La2TiFeO6 (R-3), -2% biaxial strain in the (0001) plane; MS2; largest single-site spin moment (m_max): 0.084 μ_B
tetragonal In3PAs2 (I-4m2), -1.5% biaxial strain in the (001) plane; PBEsol; a: 4.198 Å; c lattice constant: 18.32 Å; density: 5.403 g/cm³; average distance from each atom to its closest neighbor: 2.586 Å; shortest center-to-vertex distance in the As coordination polyhedron: 2.616 Å; maximum first-shell bond length around arsenic: 2.616 Å
tetragonal AgNi (P4/mmm); TPSS; net magnetization: 0.16 μ_B/atom
Zn2SbBr (P3m1); r²SCAN+rVV10; electronic DOS in a window of about ±0.2 eV centered on the Fermi energy: 0.135 states/eV per atom
trigonal Ga3BSb4 (P3m1); PBEsol; density: 5.727 g/cm³; average distance from each atom to its closest neighbor: 2.499 Å; a: 4.141 Å; c lattice constant: 13.81 Å; avg. NN distance at the B site (4 neighbors): 2.437 Å
rhombohedral TaCuO3 (R-3c); MACE-MPA-0 (machine-learned potential); Debye temperature from elastic constants: 431.5 K
c-silicon; PBE; mean atomic volume: 20.4 A^3/atom [lab value: volume = 20.02 Å³/atom (diffraction)]
monoclinic Mn3LiNaO6 (C2), +3% uniaxial strain along [100], other dimensions held; PBEsol; average distance from each atom to its closest neighbor: 1.956 Å; shortest center-to-vertex distance in the Mn coordination polyhedron: 1.878 Å; maximum first-shell bond length around manganese: 2.246 Å
orthorhombic Te2V2O9 (Fdd2); PBEsol; a: 6.753 Å; cell parameter along the b axis: 28.00 Å; c lattice constant: 7.051 Å; density: 4.993 g/cm³; average distance from each atom to its closest neighbor: 1.786 Å; shortest center-to-vertex distance in the Te coordination polyhedron: 1.895 Å [lab value: a = 6.794, b = 28.01, c = 7.218 Å (diffraction, on the paper's own axes)]
TaWN2 (Pmm2), +0.5% biaxial strain in the (010) plane; PBEsol; a: 2.876 Å; cell parameter along the b axis: 2.880 Å; c lattice constant: 5.022 Å; density: 15.68 g/cm³; average distance from each atom to its closest neighbor: 2.200 Å; shortest center-to-vertex distance in the W coordination polyhedron: 2.194 Å
tetragonal Cu2V6CO (P4/mmm), +3% biaxial strain in the (001) plane; revTPSS; electronic DOS in a window of about ±0.2 eV centered on the Fermi energy: 1.032 states/eV per atom
Cs2LiBiBr6 (P4/mmm), on the lattice of Cs2LiBiI6; PBEsol (remark: without LO-TO splitting); top zone-centre optical mode: 177 cm-1
orthorhombic Ga3YN4 (Cmmm); PBE; E_f: -0.33 eV atom⁻¹
orthorhombic ordered Ba0.5Sr0.5ZrO3 (Amm2); PBE; mean atomic volume: 14.9 A^3/atom
Co2P (Fm-3m); PBE; electronic DOS in a window of about ±0.2 eV centered on the Fermi energy: 0.557 states/eV per atom; avg. Fermi velocity vF: 4.652 10⁵ m/s; shear modulus (VRH average): 112.0 GPa; Hill Young's modulus EH: 288.0 GPa; elastic stiffness c11: 427.5 GPa; elastic stiffness c12: 122.5 GPa
tetragonal Ge3HfTi2O9 (P4mm); r2SCAN (remark: doubtful: it includes the strain energy of another functional's geometry); E_f: -2.38 eV atom⁻¹
TiWN (P31m), -1.2% biaxial strain in the (0001) plane; r2SCAN; electronic DOS in a window of about ±0.2 eV centered on the Fermi energy: 0.384 states/eV per atom
tetragonal PdIr2 (I4/mmm), -4.5% uniaxial strain along [001]; PBE; average strain perpendicular to the loading direction: 1.586 %
TiNbN2 (I41/amd); AM05; calculated band gap: 0.00 eV
orthorhombic ordered Mo0.25W0.75S2 (Imm2), -1.6% biaxial strain in the (001) plane; PBE+D3(BJ); mean atomic volume: 16.9 A^3/atom
orthorhombic ordered In0.5Ga0.5As0.5Sb0.5 (Pmm2), -1.5% biaxial strain in the (001) plane; PET-MAD-S 1.6 (machine-learned potential) (remark: without LO-TO splitting); top zone-centre optical mode: 230 cm-1
monoclinic ordered Si0.5Ge0.5 (P2_1/m), +1% biaxial strain in the (001) plane; MACE-MPA-0 (machine-learned potential); mean atomic volume: 22.0 A^3/atom
rhombohedral potassium lutetium sulfide (R-3m); revTPSS; calculated band gap: 2.09 eV [lab value: optical gap = 4.03 eV (at room temperature, by photoluminescence excitation, on Eu-doped single-crystalline platelets)]
monoclinic MnPTe3 (C2/m); RPBE; net magnetization: 0.75 μ_B/atom